* HgZnSeTe (P3m1, No. 156), at the lattice parameters of CdHgSeTe: PET-OMat-S (machine-learned potential) Hill shear modulus 13.03 GPa, isotropic Young's modulus in the Voigt–Reuss–Hill (VRH) scheme 33.11 GPa, elastic modulus C11 38.31 GPa, elastic modulus C12 19.28 GPa, elastic modulus C13 10.94 GPa, elastic modulus C33 58.83 GPa
* Y2InN3 (P-3m1), on the lattice of Sc2InN3: PET-MAD-S 1.6 (machine-learned potential) Hill shear modulus 158.5 GPa, isotropic Young's modulus in the Voigt–Reuss–Hill (VRH) scheme 408.1 GPa, elastic modulus C11 544.5 GPa, elastic modulus C12 209.1 GPa, elastic modulus C13 224.3 GPa, elastic modulus C33 473.5 GPa
* Al6Ir5Rh (P4/mmm, No. 123): MACE-MPA-0 (machine-learned potential) Hill shear modulus 109.4 GPa, isotropic Young's modulus in the Voigt–Reuss–Hill (VRH) scheme 286.9 GPa, elastic modulus C11 368.0 GPa, elastic modulus C12 195.5 GPa, elastic modulus C13 198.2 GPa, elastic modulus C33 357.1 GPa
* SnSi4 (C2/m, No. 12), at the lattice parameters of GeSi4: PBEsol Hill shear modulus 47.86 GPa, isotropic Young's modulus in the Voigt–Reuss–Hill (VRH) scheme 126.0 GPa, Poisson's ratio (Voigt–Reuss–Hill average) 0.317, longitudinal sound speed in the polycrystalline material 6.906 km/s, S-wave velocity of the polycrystalline material 3.578 km/s, Debye temperature derived from elastic moduli 435.5 K
* LaYTaNbO8 (P2): MACE-MPA-0 (machine-learned potential) Hill shear modulus 56.80 GPa, isotropic Young's modulus in the Voigt–Reuss–Hill (VRH) scheme 148.9 GPa, Poisson's ratio (Voigt–Reuss–Hill average) 0.311, longitudinal sound speed in the polycrystalline material 5.648 km/s, S-wave velocity of the polycrystalline material 2.960 km/s, Debye temperature derived from elastic moduli 414.6 K
* MgSr2BaGe2O8 (P-3m1, No. 164): SevenNet-0+D3(BJ) (machine-learned potential) Hill shear modulus 53.15 GPa, isotropic Young's modulus in the Voigt–Reuss–Hill (VRH) scheme 134.4 GPa, elastic modulus C11 155.4 GPa, elastic modulus C12 59.50 GPa, elastic modulus C13 48.38 GPa, elastic modulus C33 245.3 GPa
* PtCoFe (P3m1, No. 156): MACE-MPA-0 (machine-learned potential) Hill shear modulus 75.78 GPa, isotropic Young's modulus in the Voigt–Reuss–Hill (VRH) scheme 200.6 GPa, elastic modulus C11 330.3 GPa, elastic modulus C12 137.9 GPa, elastic modulus C13 119.1 GPa, elastic modulus C33 297.7 GPa
* Ta3Al3N8 (Pm, No. 6): SevenNet-l3i5 (machine-learned potential) Hill shear modulus 41.53 GPa, isotropic Young's modulus in the Voigt–Reuss–Hill (VRH) scheme 110.3 GPa, Poisson's ratio (Voigt–Reuss–Hill average) 0.328, longitudinal sound speed in the polycrystalline material 5.029 km/s, S-wave velocity of the polycrystalline material 2.543 km/s, Debye temperature derived from elastic moduli 355.7 K
* Ga2InSb3 (C222, No. 21): PBEsol Hill shear modulus 25.62 GPa, isotropic Young's modulus in the Voigt–Reuss–Hill (VRH) scheme 65.22 GPa, Poisson's ratio (Voigt–Reuss–Hill average) 0.273, H_V (empirical estimate) 3.869 GPa, longitudinal sound speed in the polycrystalline material 3.820 km/s, S-wave velocity of the polycrystalline material 2.135 km/s
* AgInSTe (P1), P1 order with 58% unlike pairs: MACE-MPA-0+D3(BJ) (machine-learned potential) Hill shear modulus 10.45 GPa, isotropic Young's modulus in the Voigt–Reuss–Hill (VRH) scheme 29.05 GPa, ω_max(Γ) of the simulation cell 293.0 cm⁻¹, total energy with respect to the I212121-ordered phase 1.714 meV/atom, Poisson's ratio (Voigt–Reuss–Hill average) 0.391, longitudinal sound speed in the polycrystalline material 3.241 km/s
* Cd4SSeTe2 (R3m, No. 160): Stillinger-Weber (force field) Hill shear modulus 25.10 GPa, isotropic Young's modulus in the Voigt–Reuss–Hill (VRH) scheme 64.15 GPa, elastic modulus C11 81.97 GPa, elastic modulus C12 31.09 GPa, elastic modulus C13 29.34 GPa, elastic modulus C33 90.26 GPa
* Co (Fm-3m): SevenNet-l3i5 (machine-learned potential) Hill shear modulus 63.02 GPa, isotropic Young's modulus in the Voigt–Reuss–Hill (VRH) scheme 156.1 GPa, elastic modulus C11 131.9 GPa, elastic modulus C12 83.34 GPa, elastic modulus C44 116.8 GPa, Poisson's ratio (Voigt–Reuss–Hill average) 0.239; vs measured: Young's modulus 199.7 GPa (β (fcc), 298 K), C11 225 GPa (298 K), C12 160 GPa (298 K), C44 92 GPa (298 K), Poisson's ratio 0.337 (β (fcc), 298 K); Co (ε, hexagonal, P63/mmc): shear modulus 76 GPa